| Crystal | Symmetry | System | Method | Result | expt. |
|---|---|---|---|---|---|
| (0001)-oriented hcp Gd surface | P6₃/mmc, #194 | 8.5 Å thin film | RPBE | largest atomic spin magnetic moment 8.318 μB | - |
| Na₂NiAlF₇ weberite | - | - | DFT-r2SCAN | largest atomic spin magnetic moment 1.724 μB | Na2NiAlF7 (phase not stated): ordered moment = 1.1 μB (for Ni, 4.2 K, neutron diffraction) |
| hcp Co | - | (0001) biaxial strain, ε∥ = -1.2% | DFT-PBEsol | largest atomic spin magnetic moment 1.558 μB | unstrained Co (P63/mmc): ordered moment = 1.71 μB (powder, for Co) |
| PtCoCu₆ | P4/mmm, #123 | - | BLYP | largest atomic spin magnetic moment 1.416 μB | - |
| LaNd3Zr4O14 | R-3m | - | DFT-PBEsol | largest atomic spin magnetic moment 2.832 μB; ΔH_mix relative to Nd₂Zr₂O₇ (Fd3̄m) and La₂Zr₂O₇ (Fd3̄m) 1.116 meV atom⁻¹ | - |
| Ge₂Sn₆PO₁₅ | Pmm2, #25 | - | DFT-PBEsol | largest atomic spin magnetic moment 0.286 μB | - |
| MgMn4O6 | P-1 | - | r2SCAN+rVV10 | largest atomic spin magnetic moment 3.794 μB | - |
| CrSBr | Pmmn, #59 | atomically thin sheet, thickness 1 layer | PW91+U | largest atomic spin magnetic moment 2.988 μB | - |
| FeGa3 | P42/mnm | (001) surface, 6.5 Å film | DFT-PBEsol | largest atomic spin magnetic moment 1.056 μB | - |
| MnP₂GeSe₆ | - | atomically thin sheet | DFT-PBEsol | largest atomic spin magnetic moment 4.048 μB | - |
| CoC2N2S2 | C2/m | sheet, 2 layers | HSEsol | largest atomic spin magnetic moment 0.888 μB | - |
| CrMn₂O₆ | - | atomically thin sheet | WC | largest atomic spin magnetic moment 2.533 μB | - |